Computed values

- spinel V₂LiO₄, (001) in-plane biaxial strain of -1.5%: r²SCAN net moment 0.4 μB per atom
- RbGe₃VO₉ [P6̄c2, no. 188]: r²SCAN net moment 0.0 μB per atom
- L21 InFeCo₂: GGA-PBE net moment 1.3 μB per atom
- NiFe [Pm3̄m, no. 221]: r²SCAN net moment 1.9 μB per atom [measured: Fe0.5Ni0.5 (alloy, Fm-3m): saturation moment per atom 1.56 μB (single crystal, 300 K, disordered, volume magnetization)]
- CrZr₂Hf [Pmmm, no. 47]: GGA-PBEsol net moment 0.4 μB per atom
- Nb₃Co₂KO₁₀ [P4/mmm, no. 123]: PBE+U net moment 0.4 μB per atom
- ordered FeS₀.₂₅Te₀.₇₅ [Amm2, no. 38]: PBE+D3(BJ) net moment 0.9 μB per atom
- calcite-type FeCO₃, (112̄0) in-plane biaxial strain of +2%: GGA-PBEsol net moment 0.8 μB per atom
- GaAuMn₆C₂ [P4/mmm, no. 123]: r²SCAN net moment 1.8 μB per atom
- FeMgO₂ [R3̄m, no. 166], (0001) in-plane biaxial strain of -1.6%: GGA-PBE net moment 1.0 μB per atom
- FeNaO₂ [C2/m, no. 12], +1% biaxial strain in (100), no Poisson relaxation: GGA-PBE net moment 0.0 μB per atom [measured: unstrained FeNaO2 (R-3m): saturation moment per atom 1.25 μB (in a saturating field, pulsed-field magnetization to 25 T)]
- FeAg₃ [Fm3̄m, no. 225]: AM05 net moment 0.7 μB per atom
- TiRbSSe [Pmm2, no. 25]: GGA-PBE net moment 0.2 μB per atom
- WCoP [Pnma, no. 62]: GGA-PBE net moment 0.0 μB per atom
- VSnS4, sheet, +2% biaxial strain in its plane: WC net moment 0.1 μB per atom
- CrNbSe4 [Cmmm]: GGA-PBE net moment 0.4 μB per atom
- Cr₂Sb₂Ga₂O₉ [Pbam, no. 55]: PBE+U net moment 0.0 μB per atom
- LiVSe2 [R-3m], at 6 GPa: r²SCAN net moment 0.5 μB per atom
- NbW₂VS₈ [Pmm2, no. 25]: r2SCAN+D3(BJ)-ATM net moment 0.1 μB per atom
- VNiAs₂ [Pmn2₁, no. 31]: GGA-PBEsol net moment 0.2 μB per atom
- Re₃Gd₂Ge₂Si₂ [P2₁/c, no. 14]: PBE+U net moment 1.6 μB per atom
- Nb₆VTi₂O₂₁ [Cm, no. 8]: PBE+U net moment 0.0 μB per atom
- ReTiSe₄ [P6̄m2, no. 187]: LDA net moment 0.0 μB per atom
- B2 MnNi [Pm3̄m, no. 221], at 16 GPa: GGA-PBEsol net moment 2.1 μB per atom
- CoCdO₂ [P4̄m2, no. 115]: HSE (remark: not the ground state) net moment 0.8 μB per atom
- VTiO₄ [Pc, no. 7], -0.75% [010] uniaxial strain: GGA-PBEsol net moment 0.2 μB per atom
- NiCoFe₂ [P4/mmm, no. 123], (001) in-plane biaxial strain of +0.5%: LDA net moment 1.2 μB per atom
- V₄SnO₁₂ [C2, no. 5]: r²SCAN net moment 0.0 μB per atom
- PtMn [P4/mmm]: SCAN net moment 0.0 μB per atom
- rock-salt CrN, keeping the VN lattice: GGA-PBE net moment 1.2 μB per atom
- Fe₂BiTiO₆ [R3, no. 146], +2% biaxial strain in (0001), no Poisson relaxation: GGA-PBEsol net moment 0.0 μB per atom
- GaMnNi₂ [Fm3̄m, no. 225], -0.75% [111] uniaxial strain: GGA-PBEsol net moment 1.0 μB per atom [measured: unstrained GaMnNi2 (Fm-3m): saturation moment per atom 1.05 μB]